DFT results

At the PBE level, B2 CoFe [#221] shows a density of states N(E) averaged over approximately EF ± 0.2 eV of 0.719 states/eV per atom, a spin polarization ratio near the Fermi energy of -61.63 % and a highest spin moment of any atom of 2.769 μB. In experiments on it, the ordered moment is 3 μB (CuZn type, for Fe, ordered state).
At the WC level, NbMoN2 [P-3m1] shows a density of states N(E) averaged over approximately EF ± 0.2 eV of 0.387 states/eV per atom.
At the WC level, hcp Ru [#194] (at 4 GPa) shows a density of states N(E) averaged over approximately EF ± 0.2 eV of 0.797 states/eV per atom.
According to PBEsol, ordered Ni3Ga0.5Al0.5 [#123] (+1% biaxial strain parallel to (001)) has a density of states N(E) averaged over approximately EF ± 0.2 eV of 0.921 states/eV per atom, a spin polarization ratio near the Fermi energy of -40.75 %, a highest spin moment of any atom of 0.255 μB, a strain energy per atom of 1.341 meV per atom and a ⟨σ∥⟩ (tension positive) of 2.038 GPa.
According to PBE, Ga2Zr [#70] has a density of states N(E) averaged over approximately EF ± 0.2 eV of 0.753 states/eV per atom.
At the PBEsol level, NiPdPt2Si4 [#6] (-1.2% biaxial strain parallel to (100)) shows a density of states N(E) averaged over approximately EF ± 0.2 eV of 0.292 states/eV per atom.
According to RPBE, AuIn2Sb2 [Aea2] (remark: doubtful) has a density of states N(E) averaged over approximately EF ± 0.2 eV of 0.446 states/eV per atom.
At the WC level, InNi2Nb [#123] shows a density of states N(E) averaged over approximately EF ± 0.2 eV of 0.741 states/eV per atom and a Fermi velocity averaged over the Fermi surface of 3.067 10⁵ m/s.
At the PBEsol level, La5N4As [C2/m] shows a density of states N(E) averaged over approximately EF ± 0.2 eV of 0.133 states/eV per atom.
According to PBEsol, Ga3Mg3K2 [#160] (shear strain of +3.38% between the [11-20] and [1-100] directions) has a density of states N(E) averaged over approximately EF ± 0.2 eV of 0.317 states/eV per atom, a strain energy per atom of 0.907 meV per atom and a shear stress of 0.352 GPa.
According to PBE+D3(BJ), ordered In0.5Ga0.5As0.5Sb0.5 [#160] (ε_[0001] = -2%, uniaxial) has a density of states N(E) averaged over approximately EF ± 0.2 eV of 0.097 states/eV per atom.
At the PW91 level, NiCuZn4 [P6/mmm] shows a density of states N(E) averaged over approximately EF ± 0.2 eV of 0.285 states/eV per atom.
At the PBE level, Al4Ni3Pt [#146] shows a density of states N(E) averaged over approximately EF ± 0.2 eV of 0.255 states/eV per atom.
At the LDA level, simple cubic Bi shows a density of states N(E) averaged over approximately EF ± 0.2 eV of 0.550 states/eV per atom and a Fermi velocity averaged over the Fermi surface of 16.76 10⁵ m/s.
At the PBE level, Co2RhRu [#12] (-1% biaxial strain parallel to (100)) shows a density of states N(E) averaged over approximately EF ± 0.2 eV of 1.496 states/eV per atom, a Fermi velocity averaged over the Fermi surface of 3.061 10⁵ m/s, a spin polarization ratio near the Fermi energy of -13.04 %, a highest spin moment of any atom of 1.332 μB, a strain energy per atom of 4.426 meV per atom and a ⟨σ∥⟩ (tension positive) of -5.592 GPa.
According to r2SCAN, Si2CGe [#156] (at 8 GPa) has a density of states N(E) averaged over approximately EF ± 0.2 eV of 0.229 states/eV per atom.
At the PBEsol level, Al2Cd [#164] shows a density of states N(E) averaged over approximately EF ± 0.2 eV of 0.343 states/eV per atom, a Fermi velocity averaged over the Fermi surface of 12.21 10⁵ m/s, a shear modulus (VRH average) of 15.38 GPa, an E_Hill of 43.09 GPa, a single-crystal elastic constant C11 of 107.5 GPa and a single-crystal elastic constant C12 of 62.20 GPa.
At the PBE level, RuMo [P-6m2] shows a density of states N(E) averaged over approximately EF ± 0.2 eV of 0.892 states/eV per atom, a Fermi velocity averaged over the Fermi surface of 5.132 10⁵ m/s, a free-carrier plasma energy averaged over all directions of 7.348 eV, an ab-plane unscreened plasma frequency of 7.683 eV, a bare c-axis plasma frequency ωp,c of 6.629 eV and a directionally averaged resistivity–mean free path product of 5.843 10⁻¹⁶ Ω m².
According to PBE, MgRuO3 [R-3] (on the lattice of MgFeO3) has a density of states N(E) averaged over approximately EF ± 0.2 eV of 0.781 states/eV per atom, a spin polarization ratio near the Fermi energy of 9.07 % and a highest spin moment of any atom of 0.334 μB.
At the PBE level, Sn2CuAu [#164] (-1.6% biaxial strain parallel to (10-10)) shows a density of states N(E) averaged over approximately EF ± 0.2 eV of 0.336 states/eV per atom, a Fermi velocity averaged over the Fermi surface of 11.08 10⁵ m/s, a strain energy per atom of 3.131 meV per atom and a ⟨σ∥⟩ (tension positive) of -1.594 GPa.
According to PBEsol, HfMoCN [#160] (in the TiHfCN lattice) has a density of states N(E) averaged over approximately EF ± 0.2 eV of 0.360 states/eV per atom and a Fermi velocity averaged over the Fermi surface of 5.474 10⁵ m/s.
According to MS2, W2MoPd3Si3 [I4mm] has a density of states N(E) averaged over approximately EF ± 0.2 eV of 0.833 states/eV per atom.
At the PBE level, InAg2Ni [#156] (at 8 GPa) shows a density of states N(E) averaged over approximately EF ± 0.2 eV of 0.504 states/eV per atom and a Fermi velocity averaged over the Fermi surface of 5.665 10⁵ m/s.
At the PBE level, NbTaTiN3 [#44] shows a density of states N(E) averaged over approximately EF ± 0.2 eV of 0.430 states/eV per atom.
According to PBEsol, SrSi2 [#191] has a density of states N(E) averaged over approximately EF ± 0.2 eV of 0.569 states/eV per atom and a Fermi velocity averaged over the Fermi surface of 6.196 10⁵ m/s.
According to PBE, delta-ZrH2 [#225] has a density of states N(E) averaged over approximately EF ± 0.2 eV of 0.469 states/eV per atom and a Fermi velocity averaged over the Fermi surface of 2.557 10⁵ m/s.
According to r2SCAN, NiFeTe2 [#164] has a density of states N(E) averaged over approximately EF ± 0.2 eV of 0.854 states/eV per atom and a Fermi velocity averaged over the Fermi surface of 3.194 10⁵ m/s.
According to PBE, LaCu2 [P6/mmm] has a density of states N(E) averaged over approximately EF ± 0.2 eV of 0.617 states/eV per atom and a Fermi velocity averaged over the Fermi surface of 5.373 10⁵ m/s.
At the PBE level, cubic perovskite NbCaO3 [#221] shows a density of states N(E) averaged over approximately EF ± 0.2 eV of 0.248 states/eV per atom, a shear modulus (VRH average) of 63.67 GPa, an E_Hill of 170.7 GPa, a single-crystal elastic constant C11 of 354.5 GPa, a single-crystal elastic constant C12 of 90.53 GPa and a single-crystal elastic constant C44 of 37.22 GPa.
At the PBEsol level, AlNiCo [#216] (in the CoCuAl lattice) shows a density of states N(E) averaged over approximately EF ± 0.2 eV of 1.688 states/eV per atom, a Fermi velocity averaged over the Fermi surface of 1.646 10⁵ m/s, a spin polarization ratio near the Fermi energy of -72.33 % and a highest spin moment of any atom of 1.358 μB.
At the LDA level, ordered W0.5Mo0.5 [#65] (ε = +1.5% along [001], all other strain components zero) shows a density of states N(E) averaged over approximately EF ± 0.2 eV of 0.540 states/eV per atom and a Fermi velocity averaged over the Fermi surface of 7.961 10⁵ m/s.
According to SCAN, fcc Ni has a density of states N(E) averaged over approximately EF ± 0.2 eV of 1.143 states/eV per atom, a Fermi velocity averaged over the Fermi surface of 3.741 10⁵ m/s, a spin polarization ratio near the Fermi energy of -75.69 % and a highest spin moment of any atom of 0.895 μB. Experiment gives it an ordered moment of 0.62 μB (for Ni, neutron scattering).